r²SCAN gives Cu3Sn in Pm-3m a mean atomic volume of 14.0 Å³/atom. In the lab, Cu3Sn (Cmcm) shows a volume of 14.29 Å³/atom (293 K, diffraction).

LDA gives HfTi2SiC4 in P3m1 a ΔHf of -0.14 eV atom⁻¹.